DFT results

At the PET-OMat-S (machine-learned potential) level, CrTa5 (C2/m) (+2% uniaxial strain parallel to [001]) shows an E_strained − E_unstrained of 2.555 meV/atom and a σ (uniaxial, tension positive) of 2.438 GPa.
According to r²SCAN, NaGaO2 (R-3m) (+3% biaxial strain in the (0001) plane) has a static k value of 12.1.
At the PBE0 level, 2H delafossite CuYO2 ((10-10) biaxial strain, ε = -0.8%) shows a computed min. direct gap of 4.833 eV.
According to MACE-MPA-0 (machine-learned potential), InOs2Ta (Fm-3m) has a compression modulus of 268 GPa.
At the GGA-PBEsol level, Sc4PAsBiSb (P2/m) (remark: without LO-TO splitting) shows a highest phonon wavenumber at q = 0 (without LO–TO splitting) of 302 cm^-1.
According to HSE, PtNiTa6 (Pm-3) has a frequency of the lowest Γ-point optical mode (negative values denote imaginary frequencies) of 86.90 cm^-1.
According to LDA, Ti6TaAlC4 (P-6m2) has a computed band gap E_g of 0.00 eV.
At the GGA-PBEsol level, indium (In) (Cmcm) shows a near-Fermi-level density of states (DOS, window half-width ≈ 0.2 eV) of 0.464 states/eV per atom, an orientationally averaged unscreened plasma frequency of 10.10 eV, a direction-averaged ρλ of 7.353 10⁻¹⁶ Ω m² and an energy difference ΔE with respect to the I4/mmm phase of 7.13 meV/atom. In the lab, In (I4/mmm) shows a plasma energy of 10.9 eV (unrestricted Drude plus two-Lorentz fit).
According to PET-OMAD-S (machine-learned potential), Pd2SrAs2 (Fmmm) has a volume of 19.5 Å^3/atom.
According to HSE06+BSE, ZrSr6O8 (Fm-3m) (+4.5% uniaxial strain parallel to [111]) has a 589 nm refractive index with excitonic contributions included of 1.975.
At the PET-OMAD-S (machine-learned potential) level, ordered Sr0.5Ca0.5CuGa (P-3m1) shows a volume of 21.4 Å^3/atom.
At the revTPSS level, Ti4RhCu3 (P4mm) shows a formation energy of -0.25 eV per atom.
According to LDA, Sn3HfSSe7 (P3m1) has an effective mass of electrons of 0.46 mₑ.
According to vdW-DF, wurtzite cadmium selenide ((10-10) biaxial strain, ε = -1%) has an E_strained − E_unstrained of 1.101 meV/atom and an average in-plane stress (σ_xx + σ_yy)/2 (tensile > 0) of -0.520 GPa.
According to r²SCAN, Ir3Mn (P4/mmm) ((110) biaxial strain, ε = +2.25%) (remark: not the ground state) has a near-Fermi-level density of states (DOS, window half-width ≈ 0.4 eV) of 0.963 states/eV per atom, a Γ-point frequency of the computational cell's topmost phonon branch of 225.9 cm^-1, a highest spin magnetic moment among all atomic sites of 3.599 Bohr magnetons, an E_strained − E_unstrained of 25.03 meV/atom and an average in-plane stress (σ_xx + σ_yy)/2 (tensile > 0) of 12.18 GPa.
At the GGA-PBEsol level, Sb5AlN3P3 (P3m1) (remark: doubtful: it relaxed to a cell whose proportions differ from the given one's by over 8%) shows a volume of 22.8 Å^3/atom.
At the vdW-DF-cx level, TiIr (Pnma) shows a near-Fermi-level density of states (DOS, window half-width ≈ 0.2 eV) of 0.833 states/eV per atom.
According to PET-OMAD-S (machine-learned potential), ZrIn2Ga (I4/mmm) has a formation energy of -0.38 eV per atom.
According to PET-OMAD-S (machine-learned potential), Pb2Ge3C (Cm) has a formation energy of 0.59 eV per atom.
According to SG4, Co2KAs2 (I4/mmm) has a volume of 18.6 Å^3/atom.
At the r²SCAN level, CaBi2ZrO6 (R-3) (remark: without LO-TO splitting) shows a highest phonon wavenumber at q = 0 (without LO–TO splitting) of 661 cm^-1.
According to r²SCAN, GaIn3Sc3N7 (R3m) ((0001) biaxial strain, ε = -1%) has a computed band gap E_g of 0.98 eV.
According to r²SCAN, ZnNa2SiTe4 (I-4) has a computed min. direct gap of 2.260 eV.
At the HSE level, MgHg2Pb2S5 (Imm2) shows a frequency of the lowest Γ-point optical mode (negative values denote imaginary frequencies) of -44.73 cm^-1.